DFT results

trigonal Ag5Pb2O6 (silver lead oxide) in P3, trigonal; DFT-r2SCAN; volume: 15.3 Å³/atom [measured: Ag5Pb2O6 (P-31m): volume = 15.13 Å³/atom (diffraction)]
orthorhombic Ta5Fe3Ir2Sb5 (tantalum iron iridium antimonide) in Imm2, orthorhombic; DFT-PBE; volume: 18.7 Å³/atom
rhombohedral SnAs2Te4 in R-3m, rhombohedral; r2SCAN+rVV10; volume: 29.1 Å³/atom
rhombohedral Ni5Si2Te8 in R-3m, rhombohedral; r2SCAN+rVV10; volume: 20.8 Å³/atom
orthorhombic Ni5ZnGe2 (nickel zinc germanide) in Pmm2, orthorhombic; DFT-r2SCAN; volume: 11.4 Å³/atom
cubic Cs2BaXeO6 in Fm-3m, cubic; DFT-r2SCAN; volume: 18.3 Å³/atom
tetragonal Sr3CoFeO7 (strontium cobalt iron oxide) in I4mm, tetragonal; DFT-r2SCAN; volume: 12.1 Å³/atom
cubic Li2NiSn intermetallic in F-43m, cubic; DFT-r2SCAN; volume: 14.4 Å³/atom